Calculated properties

formula  symmetry  case  functional  remark  result  experiment
lithium chloride  No. 186  (10-10) slab, film 10.2 angstroms in thickness  PBE+D3(BJ)  -  γ<sub>surf</sub> 0.38 J/m^2  -
Mg<sub>3</sub>Ru<sub>2</sub>  No. 213  (001) slab, film 5.2 angstroms in thickness  DFT (PBE)  -  vacuum work function 3.90 eV  -
In2AlPAs2  Cm  (010) surface, 6.3 Å film  DFT (PBE)  -  electron affinity χ 4.58 eV  -
In3Al3P3SbAs2  Pm  -  DFT (PBE)  -  average volume per atom 25.7 A^3/atom  -
hexagonal rhenium diboride  -  (10-10) slab, film 7.5 angstroms in thickness  DFT (PBE)  -  vacuum work function 4.70 eV  -
MgSn<sub>2</sub>O<sub>5</sub>  No. 63  (001) slab, film 5.1 angstroms in thickness  MACE-MPA-0 (machine-learned potential)  -  γ<sub>surf</sub> 1.68 J/m^2  -
AgLiH<sub>4</sub>N<sub>2</sub>  No. 43  -  DFT (PBEsol)  -  formation enthalpy -0.27 eV/atom  -
Hf3GeO8  P-43m  Zr substituting for Hf, 8.33% Zr  DFT (PBE)  -  unit-cell parameter a 5.079 Å; mean dopant–neighbour distance over the 8 closest atoms 2.237 Å; ΔV/V (per-atom volumes) 0.133 %  -
Al<sub>4</sub>PAs<sub>2</sub>Sb  No. 160  (11-20) slab, film 6.1 angstroms in thickness  DFT (r2SCAN)  -  electron affinity χ 5.09 eV  -
Ta3Nb2VN6  P3  neutral N vacancy (next to 1 Nb, 3 Ta and 1 V), 36-atom cell, from the pure elements  PET-OMat-S (machine-learned potential)  -  formation energy 2.56 eV  -
ordered Si<sub>0.5</sub>Sn<sub>0.5</sub>  No. 44  (100) slab, 8.4 Å thick hydrogen-passivated film  revPBE+D3(BJ)  -  ionization potential 4.40 eV  -
ordered W<sub>0.5</sub>Mo<sub>0.5</sub>Si<sub>2</sub>  -  slab model of the (100) surface, ~8 Å thick ({001} of the parent tetragonal lattice), outermost Si replaced by Al  DFT (PBEsol)  -  vacuum work function 3.34 eV  -
lead hafnium oxide  No. 99  -  DFT (LDA)  -  theoretical bandgap 2.22 eV  PbHfO3 (perovskite, Pbam): band gap = 3.4 eV (optical measurement)
W<sub>2</sub>MoSi<sub>6</sub>  No. 21  (001) slab, film 6.6 angstroms in thickness  DFT (LDA)  -  γ<sub>surf</sub> 2.40 J/m^2  -
thallium arsenic selenide  No. 160  neutral V<sub>As</sub>, 28 atoms per supercell  DFT (LDA)  -  theoretical widest band gap in the vicinity of the Fermi level 0.471 eV; theoretical HOMO-LUMO gap 0.000 eV  undoped Tl3AsSe3 (R3m): band gap = 1.3 eV
RuSeTe  No. 31  (100) slab, film 9.8 angstroms in thickness  DFT (LDA)  doubtful: it includes the strain energy of another functional's geometry  γ<sub>surf</sub> 1.48 J/m^2  -
Ti<sub>2</sub>NbVN<sub>4</sub>  No. 47  H<sub>N</sub> (next to 2 Nb and 4 Ti), H doping level: 6.25%  DFT (PBE)  -  density of electronic states g(E) within roughly 0.4 eV on either side of the Fermi level 0.563 states/eV per atom  -
CuIr<sub>3</sub>  No. 221  -  DFT (PBEsol)  -  average volume per atom 13.6 A^3/atom  -
ScInGa<sub>2</sub>O<sub>6</sub>  No. 164  (10-10) slab, film 5.7 angstroms in thickness  DFT (PBEsol)  -  ionization potential 6.72 eV  -
HfTiSe4  P-3m1  neutral O interstitial, 24-atom cell  DFT (r2SCAN)  -  density of electronic states g(E) within roughly 0.4 eV on either side of the Fermi level 0.095 states/eV per atom  -
PbFCl-type PbFI  -  isolated sheet, 2-layer slab  rev-vdW-DF2  -  ionization potential 6.55 eV  -
β-germanium(IV) nitride  -  (0001) slab, film 6.2 angstroms in thickness  DFT (PBE)  -  γ<sub>surf</sub> 1.86 J/m^2  -
Mg4ZnO5  C2/m  (100) surface, 4.3 Å film  rigid-ion Morse (force field)  -  γ<sub>surf</sub> 3.00 J/m^2  -
WMoSTe<sub>3</sub>  No. 156  -  rev-vdW-DF2  -  unit-cell parameter a 3.436 Å; cell length c 13.66 Å  -
K2PdCl6  Fm-3m  (111) surface, 23.0 Å film  DFT (LDA)  doubtful: it includes the strain energy of another functional's geometry  γ<sub>surf</sub> 0.14 J/m^2  -
ilmenite-type zinc tin trioxide  -  -  PBE+D3  -  theoretical minimum direct band gap 1.290 eV  optical gap = 3.7 eV (at an unstated temperature, by optical absorption)
nickel(II) orthosilicate spinel  -  B<sub>Si</sub>, 1 out of 4  DFT (PBEsol)  -  unit-cell parameter a 7.927 Å; mean dopant–neighbour distance over the 4 closest atoms 1.528 Å; ΔV/V (per-atom volumes) -3.473 %  -
AlB2-type ThAl<sub>2</sub>  -  -  DFT (r2SCAN)  -  unit-cell parameter a 4.403 Å; cell length c 4.190 Å  a = 4.393, c = 4.164 Å (AlB2 type, X-ray powder diffraction)
ZrGeTe  No. 129  (100) slab, film 3.9 angstroms in thickness  LAK  -  vacuum work function 4.33 eV  -
MgSc2Ga2  P4/mbm  -  r2SCAN+rVV10  -  density of electronic states g(E) within roughly 0.2 eV on either side of the Fermi level 0.626 states/eV per atom  -
ordered Zr<sub>0.5</sub>Ti<sub>0.5</sub>N  No. 166  (10-10) slab, film 3.6 angstroms in thickness  DFT (PBE)  -  average nearest-neighbor distance 2.045 Å; film thickness measured between the outermost atomic centers 4.040 Å; minimum nearest-neighbour distance 1.943 Å  -
WMo<sub>2</sub>  No. 69  (001) slab, film 13.3 angstroms in thickness  optB86b-vdW  -  density of electronic states g(E) within roughly 0.2 eV on either side of the Fermi level 0.775 states/eV per atom  -